Q: What does PET-OMat-S (machine-learned potential) give for K2Na2Cd4Bi3As (I4mm)?
A: The shear modulus (Hill average) is 3.74 GPa, the Young's modulus (Hill average) is 10.49 GPa, the highest zone-centre vibration of the computed cell is 140.5 cm⁻¹, the energy of mixing from KNaCd2Bi2 and KNaCd2As2 in the P4mm structure is 16.62 meV/atom, the Poisson's ratio (Hill average) is 0.403 and the longitudinal speed of sound in a polycrystal is 2.039 km/s.

Task: estimate the r2SCAN result for Ag2Al2STeSe2 (C2) (-0.5% biaxial strain in the (001) plane).
Answer: static permittivity 8.7

Task: estimate the CAM-B3LYP+SOC result for Hg2Te2Se3S (Cm) (under biaxial strain of -1.5% in the (001) plane).
Answer: calculated band gap 3.18 eV

Task: estimate the r2SCAN result for AgAlSiS4 (I-4) (under biaxial strain of -0.5% in the (001) plane) (remark: without LO-TO splitting).
Answer: top optical phonon 524 cm-1

Task: estimate the r2SCAN result for InGaAl4N3P3 (Cm) (+1.5% uniaxial strain along [100]).
Answer: longest distance from In to its first shell of neighbours 2.518 Å and mean transverse strain -0.394 %

Q: What does SevenNet-l3i5 (machine-learned potential) give for hP12-tungsten diboride (P63/mmc)?
A: The lowest optical phonon at the zone centre (negative if imaginary) is 56.19 cm⁻¹.

Q: What does OFR2 give for intermetallic Ru2RhAl3 (Cmmm)?
A: The volume is 13.2 Å³/atom.

Q: What does MACE-MPA-0 (machine-learned potential) give for W5VN6 (P-6m2) (remark: without LO-TO splitting)?
A: The top optical phonon is 577 cm-1.

Q: What does LDA give for In3Ga (Pm-3m)?
A: The volume is 22.8 Å³/atom.

Q: What does PBEsol give for In2AlGaSbAs3 (Cm)?
A: The longitudinal speed of sound in a polycrystal is 4.315 km/s, the transverse speed of sound in a polycrystal is 2.388 km/s and the elastic Debye temperature is 264.6 K.

Task: estimate the PBEsol result for ordered Sn0.875Si0.125 (R3m) (under biaxial strain of +1.5% in the (11-20) plane).
Answer: lowest optical phonon at the zone centre (negative if imaginary) 29.27 cm⁻¹

Task: estimate the TASK result for Mg4BiPN6 (Cm).
Answer: calculated smallest direct gap 2.502 eV

Task: estimate the HSE06 result for intermetallic NiAl4 (R-3m) (remark: without LO-TO splitting).
Answer: top optical phonon 336 cm-1

Task: estimate the PBEsol result for the magnesium cadmium zinc sulfide Mg2CdZnS4 (P-42m) (remark: without LO-TO splitting).
Answer: top optical phonon 348 cm-1

Q: What does PBEsol give for thoria (Fm-3m) (remark: without LO-TO splitting)?
A: The top optical phonon is 451 cm-1.
When it is measured, the highest zone-centre phonon is 465.7 cm⁻¹ (Raman).

Task: estimate the r2SCAN result for ordered Sr0.5Ca0.5N2 (C2) (uniaxial strain ∥ [010]: +1%).
Answer: density of states within about 0.2 eV of the Fermi level 0.438 states/eV per atom, energy relative to the unstrained cell 0.327 meV/atom and uniaxial stress, positive in tension 0.642 GPa

Task: estimate the r2SCAN result for the rubidium potassium rhenium oxide RbK2ReO4 (I-4) (under biaxial strain of +1.6% in the (001) plane).
Answer: lowest optical phonon at the zone centre (negative if imaginary) 86.71 cm⁻¹

Task: estimate the r²SCAN+D3(BJ) result for ordered P2Se0.75S0.25 (P1).
Answer: energy of formation 0.00 eV/atom

Q: What does LDA give for MgZnS2 (I-42d)?
A: The energy relative to the R3m structure is -10.28 meV/atom.

Task: estimate the r2SCAN result for ditungsten boride (I4/mcm).
Answer: volume 12.3 Å³/atom
Measurements on W2B (I4/mcm) find a volume of 12.26 Å³/atom (diffraction).

Task: estimate the PBEsol result for WRu3 (Pm-3m).
Answer: density of states within about 0.2 eV of the Fermi level 0.867 states/eV per atom, mean Fermi velocity 5.044 10⁵ m/s, Drude plasma energy (mean over directions) 7.641 eV and resistivity times mean free path, ρλ (mean over directions) 5.500 10⁻¹⁶ Ω m²

Task: estimate the r2SCAN result for the cesium lithium aluminum chloride Cs2LiAlCl6 (Fm-3m).
Answer: mean electron mass 0.54 m_e

Q: What does vdW-DF-C09 give for SbGa3Se4S2 (Cm)?
A: The mean electron mass is 0.55 m_e.

Q: What does PBEsol give for ordered Sc0.5Al0.5N (P3m1) (under biaxial strain of +2% in the (11-20) plane)?
A: The volume is 12.5 Å³/atom.